As measured, ScN (Fm-3m) has a smallest direct gap of 2.1 eV (rock-salt). We ran HSE06 on cubic scandium(III) nitride and found that its calculated minimum direct band gap is 1.986 eV.
When MoSSe [P-3m1] is calculated with GFN1-xTB (tight binding) (remark: doubtful: it relaxed to a cell whose proportions differ from the given one's by over 8%), the elastic stiffness c33 is 71.77 GPa, the elastic stiffness c44 is 6.31 GPa and the Poisson's ratio (Voigt–Reuss–Hill average) is 0.296.
We ran HSE06 on GeSi₅C₆ [#157] and found that its calculated band gap Eg is 3.27 eV.
We ran LAK on TaCrC₂ [#166] and found that its net magnetization is 0.55 μB per atom.
We ran MACE-MPA-0+D3(BJ) (machine-learned potential) on GaAl3O6 [R32] and found that its mean atomic volume is 8.9 Å³ per atom.
We ran MACE-MPA-0 (machine-learned potential) on HfZrGe₂O₈ [#47] (remark: without LO-TO splitting) and found that its ω_max(Γ) is 843 1/cm.
We ran SevenNet-0 (machine-learned potential) on RuNi3Si4 [Pm] and found that its mean atomic volume is 12.6 Å³ per atom.
We ran PBEsol on a freestanding sheet of VSnS₄ (in-plane εxx = εyy = -2%) and found that its electronic density of states near the Fermi level (within about 0.2 eV) is 0.471 states/eV per atom, its spin polarization around the Fermi energy is 30.54 %, its highest spin magnetic moment among all atomic sites is 0.495 μB, its strain energy per atom is 8.433 meV per atom and its mean in-plane 2D stress (positive = tensile) is -1.800 N/m.
We ran GFN1-xTB (tight binding) on Co₃NiSi₈ [#65] ((001) plane strained biaxially by +1%) and found that its mean atomic volume is 14.0 Å³ per atom.
Measurements on GeO2 (hexagonal, P3121) find a formation enthalpy of -551 kJ/mol (298 K). We ran PBE on germanium(IV) oxide [#141] and found that its formation enthalpy is -1.56 eV/atom.
When BaPbSn₂O₆ [#38] ((001) plane strained biaxially by -1%) is calculated with r2SCAN (remark: without LO-TO splitting), the ω_max(Γ) is 736 1/cm.
When MoPt₂ [#71] ((001) plane strained biaxially by -1.2%) is calculated with PBE, the maximum distance from Pt to its first-shell neighbors is 2.842 angstrom and the strain along the (001) plane normal is 0.863 %.
We ran PET-OMat-S (machine-learned potential) on Cu2SiPAs [P4mm] and found that its mean atomic volume is 16.4 Å³ per atom.
We ran PBE+D3(BJ) on ZrRe₂O₈ [#164] and found that its minimum optical phonon frequency ω_min at the Γ point (imaginary modes negative) is 42.98 1/cm.
When Mg3Cd4HgSe8 [Pm] (-2% biaxial strain in the (010) plane) is calculated with B3LYP, the calculated band gap Eg is 2.26 eV.
We ran PBE on KSn₃P₃ [#62] (under uniaxial strain of -3.6% in the [010] direction, other dimensions fixed) (remark: doubtful) and found that its strain energy per atom is 9.983 meV per atom.
In experiments on unstrained Se (chain-structured selenium, P3121), the highest zone-centre phonon is 236 cm⁻¹ (powder, Raman spectroscopy). We ran PBE+D3(BJ) on trigonal elemental selenium [#154] (ε_biax = +2.4% in the (0001) plane, all other strains zero) (remark: without LO-TO splitting) and found that its ω_max(Γ) is 205 1/cm.
We ran PBE on Hf₄Al₂CN [#164] ((0001) plane strained biaxially by -1.6%) and found that its strain along the (0001) plane normal is 1.264 %.
When MgCdSn₂O₆ [#146] is calculated with PBE, the hole conductivity effective mass (directional harmonic mean) is 2.366 mₑ, the Voigt–Reuss–Hill shear modulus is 56.50 GPa, the E_VRH is 148.3 GPa, the elastic stiffness c11 is 256.0 GPa and the elastic stiffness c12 is 119.4 GPa.
We ran PBE+D3(BJ) on Hf₃ZrS₆Se₂ [#8] ((100) plane strained biaxially by -2.4%) and found that its strain energy per atom is 14.40 meV per atom and its average in-plane stress (σxx + σyy)/2 (tensile > 0) is -4.261 GPa.
When LiCuH₂ [#166] (relaxed from C2/m) is calculated with optB88-vdW, the average electron effective mass is 0.17 mₑ.
When ScInN2 [Cm] is calculated with HSE06, the calculated minimum direct band gap is 2.051 eV.
We ran PBE0@PBE on Ge₂SiN₄ [#9] and found that its calculated minimum direct band gap is 4.979 eV.
When ZnLaScO₄ [#107] is calculated with SevenNet-l3i5+D3(BJ) (machine-learned potential), the mean atomic volume is 12.5 Å³ per atom.